Calculated properties

PET-OMAD-S (machine-learned potential) run on NbP2Ta [C2] finished: formation energy = -1.07 eV/atom
DFT-PBEsol run on Mg2Y3Au2AgIn [Amm2], (110) surface, 3.8 Å film finished: density of states within about 0.2 eV of the Fermi energy = 1.102 states/eV per atom
DFT-HSE06 run on Mg3O4Zn [Cm], Na substitutional on Mg (site 1 of 3), site fraction 1/12 (remark: doubtful: it includes the strain energy of another functional's geometry) finished: substitution energy E_sub = 5.34 eV
DFT-PBEsol run on Sc6Ag5Sn [Immm], (001) surface, 7.2 Å film finished: computed energy gap = 0.00 eV
DFT (LDA) run on InLi2Ni [F-43m], Co substitutional on Ni, 25% Co-doped finished: density of states within about 0.4 eV of the Fermi energy = 0.489 states/eV per atom, spin polarization near EF = -3.91 %, net μ_spin per cell = 0.435 μB, maximum atom-resolved spin moment = 0.522 μB
MACE-MPA-0 (machine-learned potential) run on BaAg2BiAs [P4/nmm] finished: formation energy = -0.48 eV/atom
DFT-r2SCAN run on OY4 [Pm-3m], Hf substitutional on Y (12-fold site), site fraction 1/32 finished: density of states within about 0.4 eV of the Fermi energy = 1.170 states/eV per atom
PET-OMat-S (machine-learned potential) run on YZr11 [P6/mmm], Hf substitutional on Y, site fraction 1/4 finished: substitution energy E_sub = 0.06 eV
r2SCAN+D4 run on AlIn5P6 [Pmm2], neutral vacancy on the P sublattice (site 3 of 4), 24-atom supercell (remark: doubtful: the moment doesn't fit the electron count, so bands are partly filled on this k-mesh) finished: net μ_spin per cell = 0.885 μB, maximum atom-resolved spin moment = 0.105 μB
DFT-HSE06 run on Ag2CuMg [I4/mmm], (100) slab, slab thickness = 10.0 Å finished: WF = 3.92 eV
DFT-PBEsol run on Rh3VY2 [R-3m] finished: volume = 17.2 A^3/atom
SevenNet-l3i5+D3(BJ) (machine-learned potential) run on As2In5P3 [C2], (100) slab, slab thickness = 14.1 Å finished: surface energy = 0.89 J/m^2
DFT-PBEsol run on InAsO4 [Cmcm], Pb substituting for In, 1 in 8 finished: substitution energy E_sub = 2.23 eV
DFT-r2SCAN run on Y2Pt4Ge3Si [P-4m2], neutral Si-on-Pt antisite (site 2 of 3), 30-atom cell, from the pure elements finished: defect formation energy = 1.19 eV
r2SCAN+D4 run on InN, P substitutional on In, site fraction 1/24 finished: substitution energy E_sub = 0.17 eV
DFT-r2SCAN run on F6FeMgSn [C2], neutral vacancy on the F sublattice (site 1 of 3), 27-atom supercell finished: mean outward displacement of first-shell atoms from the defect site = -0.014 Å, maximum atomic displacement in the host lattice = 0.617 Å
DFT-r2SCAN run on CGe4Si5 [P1] finished: a-axis length = 3.741 Å, lattice parameter b = 5.318 Å, c = 10.01 Å
DFT-r2SCAN run on La5SiTe4 [I4/m], (110) surface, 14.2 Å film finished: density of states within about 0.2 eV of the Fermi energy = 0.567 states/eV per atom
DFT-r2SCAN run on C54 TiSi2 [Fddd] finished: a-axis length = 4.776 Å, lattice parameter b = 8.226 Å, c = 8.527 Å; vs expt.: a = 4.8, b = 8.27, c = 8.55 Å (quoted from Rosenkranz and Frommeyer, on the paper's own axes)
DFT-HSE06 run on spinel ZnGa2O4 [Fd-3m], Se substituting for O, 1 in 16 (remark: doubtful: it includes the strain energy of another functional's geometry) finished: substitution energy E_sub = 4.68 eV
DFT-HSE06 run on AgGa2La8 [C2/m], (100) slab, slab thickness = 18.1 Å finished: density of states within about 0.2 eV of the Fermi energy = 0.904 states/eV per atom
DFT-PBEsol run on BaO2Zn [Pna21], (100) slab, slab thickness = 12.6 Å finished: ionization potential = 2.89 eV
DFT-PBEsol run on AlBaPdSr [R3m], Ni substitutional on Al, site fraction 1/7 finished: substitution energy E_sub = 0.69 eV
DFT-r2SCAN run on PtSe4Te, neutral Pt antisite on the Se site (next to 2 Pt and 1 Te) in a sheet, 36-atom supercell (remark: doubtful) finished: CBM depth below vacuum = 4.66 eV
DFT-HSE06 run on Al2MoO6 [P42/mnm], (001) surface, 17.1 Å film finished: mean nearest-neighbor separation = 1.844 Å, slab thickness between the outermost nuclei = 15.63 Å, minimum atomic pair distance r_min = 1.736 Å
DFT-HSE06 run on Ga2Al3Sb5 [Cm] finished: computed energy gap = 1.42 eV
AM05 run on AsLa2Te [P4/mmm], (110) slab, slab thickness = 6.3 Å finished: WF = 2.85 eV
DFT (LDA) run on Al3Cu2 [P-3m1] finished: density of states within about 0.2 eV of the Fermi energy = 0.270 states/eV per atom
DFT-PBEsol run on Pt3TeS4Se, neutral Te-on-Se antisite in a sheet, 36-atom cell finished: computed largest spacing between adjacent energy levels near the Fermi level = 1.385 eV, computed gap between the highest occupied and lowest unoccupied levels = 1.385 eV
MS1 run on chalcopyrite AgInTe2 finished: computed largest spacing between adjacent energy levels near the Fermi level = 0.273 eV, computed gap between the highest occupied and lowest unoccupied levels = 0.273 eV; vs expt.: band gap 1.04 eV
DFT-r2SCAN run on TaNbAu2 [Cmm2], (010) surface, 6.3 Å film finished: density of states within about 0.2 eV of the Fermi energy = 0.679 states/eV per atom
MACE-MPA-0 (machine-learned potential) run on CSc2Sn2Y2 [I4/mmm] finished: formation energy = -0.86 eV/atom